Computed values

Within DFT-PBE, Al2PAs (No. 115) (-2.4% (001) biaxial strain) is found to have a unit-cell parameter a of 3.877 Å, a c-axis lattice parameter of 5.742 Å, a D_calc of 3.075 g/cm³, a mean NN distance of 2.397 Å, a smallest first-neighbour distance of arsenic of 2.443 Å and a longest center-to-vertex distance in the As coordination polyhedron of 2.443 Å.
NaLiTi2O4 (No. 12) (+2% (001) biaxial strain) was studied in DFT (LDA), where its density of states within about 0.2 eV of the Fermi energy equals 0.459 states/eV per atom.
As measured, Cu2O (Pn-3m) has a shear modulus of 10.3 GPa (Cu2O type, 293 K, Hill average from single-crystal elastic constants, ultrasonic pulse), a Young's modulus of 30.12 GPa, a C11 of 121 GPa (cuprite, simple cubic, quoted earlier experiment), a C12 of 105 GPa (cuprite, simple cubic, quoted earlier experiment) and a C44 of 12.14 GPa (293 K, ultrasonic pulse echo). Within r2SCAN+rVV10, cuprite Cu2O is found to have a GH of 3.64 GPa, an aggregate Young's modulus Y (VRH) of 10.81 GPa, an elastic constant C11 of 137.6 GPa, an elastic constant C12 of 125.5 GPa and an elastic constant C44 of 2.54 GPa.
In the lab, YTaO4 (P2/c) shows an optical gap of 5.1 eV (at an unstated temperature, from absorption and luminescence, on a powder). Within HSE06@PBE, M'-YTaO4 (No. 13) (+2% biaxial strain in (010), no Poisson relaxation) is found to have a theoretical band gap of 5.96 eV.
Within revPBE, a sheet of LaCl3 is found to have an electron affinity (EA) of 3.49 eV.
Measurements on unstrained Sb2SeTe2 (R-3m) find a band gap of 0.34 eV (296 K, optical transmission). tetradymite-type Sb2SeTe2 (+0.75% [11-20]/[0001] shear strain) was studied in hybrid DFT (HSE06) (remark: doubtful: the step to a band edge, which was taken from another method's bands, may not hold here), where its theoretical band gap equals 0.00 eV.
Within DFT (r2SCAN), GeSc2Se2Te2 (No. 44) (under 2 GPa pressure) is found to have a unit-cell parameter a of 5.580 Å, a b-axis length of 5.724 Å, a c-axis lattice parameter of 11.20 Å, a D_calc of 5.343 g/cm³, a mean NN distance of 2.681 Å and an average nearest-neighbor distance at the 6-coordinate Sc site of 2.809 Å.
Within DFT-PBEsol, KLaSn2O6 (No. 123) (remark: doubtful) is found to have a reciprocal of the direction-averaged inverse hole effective mass of 2.034 m₀.